DFT results

- Ag (Fm-3m): r²SCAN bulk elastic modulus 104 GPa; vs measured: bulk modulus = 104 GPa (300 K)
- orthorhombic ZrPtSi (Pnma): SevenNet-l3i5 (machine-learned potential) bulk elastic modulus 179 GPa
- trigonal SiH (P-3m1): r2SCAN+rVV10 bulk elastic modulus 26 GPa
- trigonal Cu2InGaO4 (P-3m1): PBEsol bulk elastic modulus 146 GPa
- tetragonal SnSi7 (P-4m2): PBEsol bulk elastic modulus 84 GPa
- GeSSe (P3m1): LDA bulk elastic modulus 45 GPa
- tetragonal Ba2InPO6 (P4/mmm): PET-OMat-S (machine-learned potential) bulk elastic modulus 106 GPa
- rhombohedral Y4GaN5 (R3m): PET-MAD-S 1.6 (machine-learned potential) bulk elastic modulus 119 GPa
- Nb4CN3 (Cmmm): SevenNet-0 (machine-learned potential) bulk elastic modulus 282 GPa
- L12 TaIr3 (Pm-3m): PET-OMAD-S (machine-learned potential) bulk elastic modulus 323 GPa
- rhombohedral Al4P2AsSb (R3m): GFN1-xTB (tight binding) bulk elastic modulus 69 GPa
- delta-NbN, lattice fixed to that of ZrN: MACE-MPA-0 (machine-learned potential) bulk elastic modulus 155 GPa; vs measured: NbN (Fm-3m): bulk modulus = 319 GPa (on a polycrystal)
- Ta (Im-3m): LAK bulk elastic modulus 197 GPa; vs measured: bulk modulus = 194 GPa (bcc, isothermal, Birch-Murnaghan fit, static compression)
- trigonal Mg2HgS2Se (P3m1): PBEsol bulk elastic modulus 54 GPa
- CoNiCu2 (P4mm): PET-OMat-S (machine-learned potential) bulk elastic modulus 166 GPa
- orthorhombic InNa3S2 (Pmmm): r²SCAN bulk elastic modulus 23 GPa
- HgMg4S5 (R3m): PBEsol bulk elastic modulus 58 GPa
- trigonal GeSi3C3Sn (P3m1): PET-OMat-S (machine-learned potential) bulk elastic modulus 128 GPa
- hexagonal IrCu (P-6m2): PBE bulk elastic modulus 231 GPa
- tetragonal ScBN2 (P4/mmm): PBE bulk elastic modulus 200 GPa
- triclinic BaGe2O5 (P-1): rigid-ion Morse (force field) bulk elastic modulus 100 GPa
- rhombohedral CsLuF4 (R-3m): PBEsol bulk elastic modulus 59 GPa
- cubic Co3Fe (Pm-3m): MACE-MPA-0 (machine-learned potential) bulk elastic modulus 146 GPa
- monoclinic CdZn2STe2 (Cm): MACE-MPA-0 (machine-learned potential) bulk elastic modulus 45 GPa
- monoclinic Pt2Ni2SiGe3 (Pm): PET-OMat-S (machine-learned potential) bulk elastic modulus 137 GPa
- monoclinic CoPd3Ge2Si2 (Pm): MACE-MPA-0 (machine-learned potential) bulk elastic modulus 138 GPa
- Al5As2Sb3 (I-4m2): PBEsol bulk elastic modulus 60 GPa
- GaAs: PBE bulk elastic modulus 62 GPa; vs measured: bulk modulus = 75 GPa (cubic)
- monoclinic Hf2Ti3TaN6 (Cm): SevenNet-0 (machine-learned potential) bulk elastic modulus 290 GPa
- monoclinic AgInCuSn (Pm): PET-MAD-S 1.6 (machine-learned potential) bulk elastic modulus 65 GPa
- trigonal TaW2N3 (P-3m1): SevenNet-l3i5 (machine-learned potential) bulk elastic modulus 247 GPa
- wurtzite InP: PBEsol bulk elastic modulus 67 GPa; vs measured: InP (F-43m): bulk modulus = 72.9 GPa